First-principles data

Within DFT-PBE, CoCuSbP in P3m1 (ε_biax = +1% in the (11-20) plane) is found to have a volume of 16.2 Å³ per atom. AgSbCl₄ in C2/m (+3% equibiaxial strain in (100), other strain components zero) was studied in vdW-DF-cx, where its mean electron mass equals 0.84 electron masses. Within DFT-r2SCAN, Ba2SrCrO5 in I4/mcm is found to have a net moment of 0.00 μB per atom. RbPbF₃ in Pm-3m (at a pressure of 2 GPa) was studied in DFT (LDA), where its calculated band gap equals 2.21 eV. Within DFT-PBEsol, rutile (TiO₂) (ε_biax = -1% in the (001) plane) is found to have a calculated band gap of 1.82 eV. Experimentally, unstrained TiO2 (rutile, P42/mnm) has a band gap of 3.05 eV. Within DFT-HSE06, ordered Mg₀.₅Zn₀.₅Te in P3m1 (ε_biax = +1% in the (0001) plane) is found to have a calculated smallest direct gap of 2.031 eV. Mo2Ru3 in R-3m (-2% biaxial strain in the (10-10) plane) was studied in SevenNet-0 (machine-learned potential), where its energy relative to the unstrained cell equals 6.007 meV/atom and its mean in-plane stress, positive in tension equals -4.917 GPa. SnGeSi₄O₁₂ in C2 (ε_biax = +1% in the (001) plane) was studied in DFT-PBE, where its longest distance from Si to its first shell of neighbours equals 1.648 Å and its strain normal to the (001) plane equals -0.071 %. HfSeTe in P3m1 was studied in rSCAN (remark: doubtful: it includes the strain energy of another functional's geometry), where its energy of formation equals -1.25 eV per atom. Within DFT-PBEsol, a sheet of MoSeTe (+1.2% biaxial strain in its plane) is found to have a hole mass (harmonic mean over directions) of 0.654 m_e, an energy relative to the unstrained cell of 3.212 meV/atom and a mean in-plane stress, positive in tension of 1.419 N/m. TaIrCo₂ in P4/mmm was studied in MS2, where its volume equals 12.7 Å³ per atom. CrTaTe4 in P2/m (-2% uniaxial strain along [010]) was studied in rev-vdW-DF2, where its volume equals 26.5 Å³ per atom. Within DFT-PBEsol, TaIrSi in Pnma is found to have a calculated band gap of 0.00 eV. Within DFT-PBE, rock-salt SnTe in Fm-3m is found to have a bulk modulus of 41 GPa. When it is measured, the bulk modulus is 44.7 GPa (cubic, single crystal, 150 K, from single-crystal elastic constants). LuNi₂B₂C in I4/mmm (-0.75% uniaxial strain parallel to [110]) was studied in rev-vdW-DF2, where its density of states within about 0.2 eV of the Fermi level equals 0.485 states/eV per atom. Pb₂ZrGeO₆ in I4mm (ordered Amm2 structure with 100% unlike-atom pairs) was studied in LAK (remark: doubtful: it includes the strain energy of another functional's geometry), where its energy relative to the Pmm2 order equals -7.522 meV/atom. W₂Si₃C₅ in P3m1 was studied in MACE-MPA-0 (machine-learned potential), where its energy of formation equals 0.09 eV per atom. Within r²SCAN+rVV10, B2 AlRh in Pm-3m (remark: doubtful) is found to have a mean Fermi velocity of 5.654 10⁵ m/s. Within DFT-PBE, InAlAsSb in Pmm2 (ε_biax = +3% in the (100) plane) is found to have a volume of 30.6 Å³ per atom. Within DFT-PBE, a two-dimensional crystal of ordered GeS₀.₅Se₀.₅ (-2.4% in-plane biaxial strain) is found to have a mean distance to the nearest neighbour of 2.468 Å, a height between the outermost atoms of 2.521 Å, a shortest distance from S to its first shell of neighbours of 2.406 Å and a longest distance from S to its first shell of neighbours of 2.500 Å. MoCSi in I4mm (-0.8% biaxial strain in the (001) plane) was studied in DFT-PBEsol, where its lattice constant a equals 2.853 Å, its lattice constant c equals 8.304 Å, its density equals 6.684 g/cm³, its mean distance to the nearest neighbour equals 2.264 Å, its shortest distance from C to its first shell of neighbours equals 2.172 Å and its longest distance from C to its first shell of neighbours equals 2.172 Å. In₂NSb in P-4m2 was studied in DFT (LDA) (remark: doubtful), where its density of states within about 0.2 eV of the Fermi level equals 0.417 states/eV per atom. Ge7Si in P3m1 (+3% biaxial strain in the (0001) plane) was studied in GFN1-xTB (tight binding), where its energy relative to the unstrained cell equals 18.02 meV/atom and its mean in-plane stress, positive in tension equals 3.773 GPa. Within DFT-PBEsol, CoNiGeSi in Pmmm (at a pressure of 12 GPa) is found to have a density of states within about 0.2 eV of the Fermi level of 0.539 states/eV per atom and a mean Fermi velocity of 4.761 10⁵ m/s. Eu₄Ag₃InAs₄ in P-6m2 was studied in MACE-MPA-0 (machine-learned potential), where its bulk modulus equals 50 GPa. TiNbRu4Al2 in P4/mmm (-1% biaxial strain in the (001) plane) was studied in PET-OMAD-S (machine-learned potential), where its energy relative to the unstrained cell equals 3.665 meV/atom and its mean in-plane stress, positive in tension equals -4.267 GPa. AgO₄I in I-42m was studied in PBE+D3(BJ) (remark: doubtful), where its lattice constant c equals 7.113 Å, its mean distance to the nearest neighbour equals 1.912 Å, its shortest distance from I to its first shell of neighbours equals 1.808 Å and its longest distance from I to its first shell of neighbours equals 1.808 Å. Within RPBE, CuBS₂ in R3m is found to have a calculated smallest direct gap of 0.257 eV. As measured, CuBS2 (I-42d) has a band gap of 3.61 eV (powder, UV-Vis diffuse reflectance). Within DFT-HSE06, a two-dimensional crystal of Cu₂WS₄ (uniaxial strain εyy = +1%, y in-plane and ⊥ shortest lattice vector) is found to have an ionization potential of 6.47 eV. In6Se7 in P21/m was studied in DFT-PBEsol, where its energy of formation equals -0.48 eV per atom. Within HSE06@PBE, Ga₅AlP₂As₄ in R3 is found to have a calculated band gap of 1.61 eV. ordered Sc₀.₅Ga₀.₅N in P4/mmm was studied in HSEsol, where its calculated smallest direct gap equals 1.169 eV.